DFT results

## CuGaO₃ (#148)
DFT-r2SCAN results
mean atomic volume: 9.6 A^3/atom

## Sr₃RuO₅ (#15)
DFT-r2SCAN results
computed direct gap Eg^dir: 0.48 eV

## rocksalt BaSe
the RPA on two polymorphs results
random-phase approximation (RPA) correction to the energy with respect to the initial structure: 0.0 meV/atom
RPA energy relative to the starting structure: 0.0 meV/atom

## chalcopyrite LiInTe2 (I-42d)
DFT-HSE06 results
magnetic moment per atom: 0.00 μ_B/atom

## Tb₃FeNi₂C₃ (#66)
DFT-r2SCAN results
crystallographic density Dx: 8.22 g/cm^3
density of states at the Fermi level: 0.208 per eV per atom

## NaFe₂₁O₃₂ (#5)
r2SCAN+U results
magnetic moment per atom: 0.46 μ_B/atom

## Ta₂VC₂ (#166), compare: mixture
DFT (LDA) results
volume V calculated within the local density approximation (LDA): 11.45 A^3/atom
LDA formation energy: -0.599 eV atom⁻¹

## Mn2BeSi3 (P4mm)
DFT-r2SCAN results
magnetic moment per atom: 0.00 μ_B/atom

## Ta₄Ni₃PtB₄ (#6)
DFT-r2SCAN results
crystallographic density Dx: 13.92 g/cm^3
signed distance to the hull of all other phases (positive above): 58 meV/atom
E_coh: 7.01 eV atom⁻¹
density of states at the Fermi level: 0.09 per eV per atom

## Be₁₅SiB₂C₆ (#44)
DFT-r2SCAN results
heat of formation: -0.17 eV atom⁻¹

## Mg₃RuO₅ (#36)
DFT-r2SCAN results
remark: the magnetic order is undecided
site magnetic moment (max.): 1.12 μB
spontaneous magnetization: 0.26 T
energy advantage of parallel spin alignment over the best alternative arrangement: 0.0 meV per magnetic atom

## Mg₃HfO₅ (#51)
DFT-r2SCAN results
heat of formation: -3.20 eV atom⁻¹

## Mn₃Co (#221), without spin polarization
DFT-r2SCAN results
computed VBM–CBM gap: 0.00 eV

## AgSb₃Te₂ (#164)
r2SCAN+rVV10 results
G-modulus: 26 GPa
modulus of elasticity in tension: 68 GPa

## Tb₃Cr₃Te₄ (#166)
DFT-r2SCAN results
remark: 4f moments left out; the magnetic order is undecided
site magnetic moment (max.): 3.60 μB
spontaneous magnetization: 0.00 T
abs((N_↑ − N_↓)/(N_↑ + N_↓)) at EF: 0.00 %

## CdI2-type SiS₂
vdW-DF-cx results
heat of formation: -0.65 eV atom⁻¹
measured: SiS2 (Ibam): formation enthalpy = -250 kJ/mol, or -0.88 eV/atom (298 K, thermochemical tables)

## LuTe₂ (#12)
DFT-r2SCAN results
heat of formation: -1.21 eV atom⁻¹

## SrZnSb₃ (#129)
DFT-r2SCAN results
crystallographic density Dx: 5.76 g/cm^3
signed distance to the hull of all other phases (positive above): 192 meV/atom
E_coh: 2.54 eV atom⁻¹
density of states at the Fermi level: 0.43 per eV per atom

## GeSi₂O₆ (#15)
DFT-r2SCAN results
G-modulus: 32 GPa
modulus of elasticity in tension: 69 GPa

## GaNb3N6 (P1)
DFT-r2SCAN results
heat of formation: -0.93 eV atom⁻¹

## ZnCr₄N₅ (#87), double counting: following, bands: r2scan, kelvin: 600
r2SCAN+DMFT at 600 K, paramagnetic results
Eg (DMFT, paramagnetic): 0.0 eV
DMFT persistent local moment: 2.48 μB
instantaneous local moment (DFT+DMFT): 2.8 μB

## Ti₃VC₄ (#65)
DFT-r2SCAN results
G-modulus: 207 GPa
modulus of elasticity in tension: 498 GPa

## MgTiO₂ (#160)
DFT-HSE06 results
mean atomic volume: 9.3 A^3/atom

## Ti₄Nb₂N₇ (#115)
DFT-r2SCAN results
mean atomic volume: 9.9 A^3/atom